First-principles data

With HSE06 hybrid DFT, we obtain for Ba3WO6 (C2/m) a calculated largest energy gap near the Fermi level of 4.035 eV and a calculated energy gap between occupied and unoccupied states of 4.035 eV. Calculations on tetragonal CaSnS<sub>2</sub> (P4/nmm) with TASK (remark: doubtful: the k-points may have missed a band edge, or a crossing of bands) yield a calculated largest energy gap near the Fermi level of 1.180 eV and a calculated energy gap between occupied and unoccupied states of 1.180 eV. Experiment gives undoped GdNbO4 (monoclinic fergusonite, C2/c) a band gap of 4.93 eV (powder, UV-vis diffuse reflectance). Calculations on C substituting for O (3-fold site) in GdNbO4 (C2/c) (1 in 16) with HSE06 hybrid DFT (remark: doubtful: a label or description may not fit the structure that was computed) yield a calculated largest energy gap near the Fermi level of 2.283 eV and a calculated energy gap between occupied and unoccupied states of 2.283 eV. Calculations on an aluminum substitutional on zinc (Al<sub>Zn</sub>) in hexagonal KZnSb (P-6m2) (1 in 8) with HSE12s yield a calculated largest energy gap near the Fermi level of 0.795 eV and a calculated energy gap between occupied and unoccupied states of 0.000 eV. With HSE06 hybrid DFT, we obtain for rhombohedral ordered Ge<sub>1.5</sub>Si<sub>1.5</sub>N<sub>4</sub> (R3) a calculated largest energy gap near the Fermi level of 4.708 eV and a calculated energy gap between occupied and unoccupied states of 4.708 eV. Calculations on an iodine substitutional on bromine (I<sub>Br</sub>) in orthorhombic Y<sub>3</sub>O<sub>4</sub>Br (Cmcm) (16.7% I) with HSE06 hybrid DFT yield a calculated largest energy gap near the Fermi level of 5.746 eV and a calculated energy gap between occupied and unoccupied states of 5.746 eV. As measured, undoped BP (F-43m) has a band gap of 2.1 eV. Calculations on an iron substitutional on boron (Fe<sub>B</sub>) in zinc-blende BP (F-43m) (1 in 27) with DD-RSH-CAM (remark: doubtful) yield a calculated largest energy gap near the Fermi level of 0.251 eV and a calculated energy gap between occupied and unoccupied states of 0.000 eV. Calculations on a bismuth substitutional on calcium (Bi<sub>Ca</sub>) in tetragonal CsCaHF<sub>2</sub> (P4/mmm) (1 in 6) with WC yield a calculated largest energy gap near the Fermi level of 1.454 eV and a calculated energy gap between occupied and unoccupied states of 0.454 eV. Calculations on a magnesium substitutional on silicon (Mg<sub>Si</sub>) in CdI2-type SiS<sub>2</sub> (P-3m1) (4.17% Mg) with RS-DDH yield a calculated largest energy gap near the Fermi level of 1.663 eV. Calculations on a strontium substitutional on potassium (Sr<sub>K</sub>) in monoclinic KReO<sub>4</sub> (C2/c) (1 in 4) with LAK yield a calculated largest energy gap near the Fermi level of 3.836 eV and a calculated energy gap between occupied and unoccupied states of 0.000 eV. Experiment gives undoped BN (3-layer polytype, R3m) an optical gap of 5.95 eV (8 K, micro-photoluminescence). With optB88-vdW, we obtain for an oxygen substitutional on nitrogen (O<sub>N</sub>) in rhombohedral BN (1 in 32) (remark: doubtful: the moment doesn't fit the electron count, so bands are partly filled on this k-mesh) a calculated largest energy gap near the Fermi level of 3.864 eV and a calculated energy gap between occupied and unoccupied states of 0.000 eV. With GW (G0W0 from r2SCAN), we obtain for a bromine substitutional on iodine (Br<sub>I</sub>) (site 3 of 3) in monoclinic NbOI<sub>3</sub> (C2) (16.7% Br) a calculated largest energy gap near the Fermi level of 2.201 eV and a calculated energy gap between occupied and unoccupied states of 2.201 eV.